With PET-OMat-S (machine-learned potential), we obtain for cubic PtAlSn in F-43m, #216 (remark: without LO-TO splitting) a highest zone-center phonon of 195 cm-1.

Calculations on trigonal AgCuF6 in P312, #149 (shear strain of +3.6% between the [11-20] and [1-100] directions) with HSE06 (remark: without LO-TO splitting) yield a highest zone-center phonon of 528 cm-1.

With PBEsol, we obtain for cubic Ti4BN3 in Pm-3m, #221 (remark: without LO-TO splitting) a highest zone-center phonon of 672 cm-1.

Calculations on orthorhombic ordered In0.75Ga0.25As in Pmm2, #25 with PBEsol (remark: without LO-TO splitting) yield a highest zone-center phonon of 241 cm-1.

Calculations on orthorhombic CdPb2Sn2Te5 in Imm2, #44 with SevenNet-l3i5 (machine-learned potential) (remark: without LO-TO splitting) yield a highest zone-center phonon of 118 cm-1.

Calculations on tetragonal SrRhGe3 in I4mm, #107 (pressure: 5 GPa) with HSE12 (remark: without LO-TO splitting) yield a highest zone-center phonon of 267 cm-1.

With PET-OMAD-S (machine-learned potential), we obtain for tetragonal CsZn4BiAs2 in P4/mmm, #123 (pressure: 2 GPa) (remark: without LO-TO splitting) a highest zone-center phonon of 229 cm-1.

With r2SCAN, we obtain for tetragonal Hf3Fe2Ni in P4/mmm, #123 (remark: without LO-TO splitting) a highest zone-center phonon of 235 cm-1.

Calculations on SiF4 in I-43m with PET-OMat-S+D3(BJ) (machine-learned potential) (remark: without LO-TO splitting) yield a highest zone-center phonon of 939 cm-1.

With SevenNet-0 (machine-learned potential), we obtain for pyrite-type platinum diantimonide in Pa-3, #205 (-0.75% isotropic strain within the (001) plane) (remark: without LO-TO splitting) a highest zone-center phonon of 162 cm-1. Experiment gives unstrained PtSb2 (Pa-3) a highest zone-centre phonon of 202 cm⁻¹ (single crystal, 295 K, far-infrared reflectivity).

With HSEsol, we obtain for cubic CoV in Pm-3m, #221 (remark: without LO-TO splitting) a highest zone-center phonon of 263 cm-1.

Calculations on rhombohedral SrZnC2O6 in R-3, #148 with PBEsol (remark: without LO-TO splitting) yield a highest zone-center phonon of 1406 cm-1.